Task: estimate the r2SCAN result for tetragonal LaCuSb2 (P4/nmm).
Answer: average volume per atom 25 Å³/atom

Task: estimate the r2SCAN+rVV10 result for cubic ThTeS (P213).
Answer: average volume per atom 31 Å³/atom

Q: What does r2SCAN give for cubic TlCaF3?
A: The average volume per atom is 18 Å³/atom.

Task: estimate the r2SCAN result for rhombohedral CaZrN2 (R-3m).
Answer: average volume per atom 13 Å³/atom

Task: estimate the r2SCAN result for tetragonal Zr2Sb (I4/mmm).
Answer: average volume per atom 23 Å³/atom

Task: estimate the r2SCAN+rVV10 result for tetragonal Zn2Ga2S5 (P-4).
Answer: average volume per atom 20 Å³/atom

Task: estimate the r2SCAN result for rhombohedral NaYTe2 (R-3m).
Answer: average volume per atom 32 Å³/atom

Task: estimate the r2SCAN+rVV10 result for NiSn17Se36 (P-3m1).
Answer: average volume per atom 26 Å³/atom

Q: What does r2SCAN give for AcRuSn2 (P21/m)?
A: The average volume per atom is 27 Å³/atom.

Task: estimate the r2SCAN result for orthorhombic Sc2Ni2Pb (Cmmm).
Answer: average volume per atom 18 Å³/atom

Task: estimate the r2SCAN result for orthorhombic Mg4Rh4Ir4Si8H (Fmm2) (non-spin-polarized).
Answer: average volume per atom 15 Å³/atom

Q: What does r2SCAN give for BaMgH4 (Cmcm)?
A: The average volume per atom is 14 Å³/atom.

Q: What does r2SCAN+rVV10 give for monoclinic Cs3BiCl6 (P21/c)?
A: The average volume per atom is 38 Å³/atom.
Measurements on Cs3BiCl6 (C2/c) find a volume of 36.04 Å³/atom (diffraction).

Task: estimate the PBE result for rhombohedral Pa3O4N2Br (R-3m).
Answer: average volume per atom 15 Å³/atom

Q: What does r2SCAN give for cubic CsPbF3 (Pm-3m)?
A: The average volume per atom is 23 Å³/atom.
Experiment gives CsPbF3 (Pm-3m) a volume of 22.12 Å³/atom (diffraction).

Q: What does r2SCAN give for tetragonal Ni4Si8H (P4mm) (non-spin-polarized)?
A: The average volume per atom is 12 Å³/atom.